When PbNa₂GeSe₄ in Cm is calculated with r2SCAN, the lattice parameter a is 7.600 angstrom, the b is 10.34 angstrom and the unit cell dimension c is 6.258 angstrom.
When ZrSnCl₆ in R3̄ is calculated with PBEsol, the lattice parameter a is 6.498 angstrom and the unit cell dimension c is 17.92 angstrom.
We ran r2SCAN on NbSrO₃ in R3̄m and found that its lattice parameter a is 5.710 angstrom, its unit cell dimension c is 6.996 angstrom, its crystal density is 5.763 g cm⁻³, its average nearest-neighbor distance ⟨d_NN⟩ is 2.186 angstrom and its average bond length from Sr to its 12 closest atoms is 2.855 angstrom.
When an isolated sheet of WTaS₃Te is calculated with r2SCAN, the lattice parameter a is 3.254 angstrom, the b is 5.837 angstrom and the geometric thickness (center to center of the outermost atoms) is 3.587 angstrom.
We ran PBEsol on PtHoSi in Pnma and found that its lattice parameter a is 6.931 angstrom, its b is 4.270 angstrom, its unit cell dimension c is 7.319 angstrom, its crystal density is 11.90 g cm⁻³, its average nearest-neighbor distance ⟨d_NN⟩ is 2.638 angstrom and its minimum interatomic distance is 2.489 angstrom.
Experimentally, CaGeO3 (Pnma) has a = 5.27 Å (single crystal, 295 K, single-crystal XRD, on the paper's own axes). We ran HSE06 on CaGeO₃ perovskite in Pnma and found that its lattice parameter a is 5.282 angstrom, its b is 7.441 angstrom and its unit cell dimension c is 5.255 angstrom.
In experiments on ThAu2Si2 (I4/mmm), a = 4.295, c = 10.347 Å (ThCr2Si2 type, annealed at 500 C, X-ray powder diffraction). We ran r2SCAN on ThAu2Si2 in I4/mmm and found that its lattice parameter a is 4.356 angstrom, its unit cell dimension c is 10.09 angstrom, its crystal density is 11.83 g cm⁻³, its average nearest-neighbor distance ⟨d_NN⟩ is 2.611 angstrom and its minimum interatomic distance is 2.312 angstrom.
We ran r2SCAN on germanium incorporated on the molybdenum sublattice (GeMo) in Cr3Si-type AlMo₃ (1/24 substitution) and found that its lattice parameter a is 4.949 angstrom, its mean dopant–neighbour distance over the 14 closest atoms is 2.884 angstrom and its per-atom volume change ΔV/V_0 is 0.218 %.
When bismuth incorporated on the lead sublattice (BiPb) (site 1 of 3) in ordered PbSnSe₀.₇₅Te₁.₂₅ in Cm (1/8 substitution) is calculated with r2SCAN, the lattice parameter a is 15.44 angstrom, the b is 8.923 angstrom, the unit cell dimension c is 7.785 angstrom, the mean dopant–neighbour distance over the 6 closest atoms is 3.146 angstrom and the per-atom volume change ΔV/V_0 is -0.428 %.
When tantalum incorporated on the platinum sublattice (TaPt) (4-fold site) in Pt₂Si in P31m (1/18 substitution) is calculated with PBEsol, the lattice parameter a is 6.568 angstrom, the unit cell dimension c is 3.487 angstrom, the mean dopant–neighbour distance over the 4 closest atoms is 2.598 angstrom and the per-atom volume change ΔV/V_0 is 1.302 %.
When Pb substituting for In (next to 1 P and 3 S) in In5P3S3 in Pm (1 in 15) is calculated with r2SCAN, the lattice parameter a is 4.137 angstrom, the b is 12.32 angstrom, the unit cell dimension c is 5.851 angstrom, the mean dopant–neighbour distance over the 4 closest atoms is 2.708 angstrom and the per-atom volume change ΔV/V_0 is 1.265 %.
When cobalt incorporated on the nickel sublattice (CoNi) in NiTiP in Pnma (1/8 substitution) is calculated with r2SCAN, the lattice parameter a is 6.033 angstrom, the b is 3.553 angstrom, the unit cell dimension c is 6.868 angstrom, the mean dopant–neighbour distance over the 4 closest atoms is 2.258 angstrom and the per-atom volume change ΔV/V_0 is -0.316 %.
When germanium incorporated on the indium sublattice (GeIn) (5-fold site) in In₃Cs in I4̄m2 (x_Ge = 5.56%) is calculated with r2SCAN, the lattice parameter a is 7.109 angstrom, the unit cell dimension c is 16.85 angstrom, the mean dopant–neighbour distance over the 5 closest atoms is 2.868 angstrom and the per-atom volume change ΔV/V_0 is -0.896 %.
We ran r2SCAN on iodine incorporated on the tellurium sublattice (ITe) (site 2 of 4) in a sheet of MoTaTe₄ (1/24 substitution) and found that its lattice parameter a is 3.420 angstrom, its b is 6.503 angstrom, its geometric thickness (center to center of the outermost atoms) is 4.259 angstrom, its mean dopant–neighbour distance over the 3 closest atoms is 2.791 angstrom and its relative variation of the area per atom is 0.753 %.
When nickel incorporated on the iridium sublattice (NiIr) (site 1 of 2) in Co₃Ir₃W₂ in Amm2 (1/12 substitution) is calculated with r2SCAN, the lattice parameter a is 4.273 angstrom, the b is 5.361 angstrom, the unit cell dimension c is 9.150 angstrom, the mean dopant–neighbour distance over the 12 closest atoms is 2.629 angstrom and the per-atom volume change ΔV/V_0 is -0.904 %.
When palladium incorporated on the indium sublattice (PdIn) in CuAl2-type In₂Ag (1/16 substitution) is calculated with r2SCAN, the lattice parameter a is 6.848 angstrom, the unit cell dimension c is 5.680 angstrom and the per-atom volume change ΔV/V_0 is -1.015 %.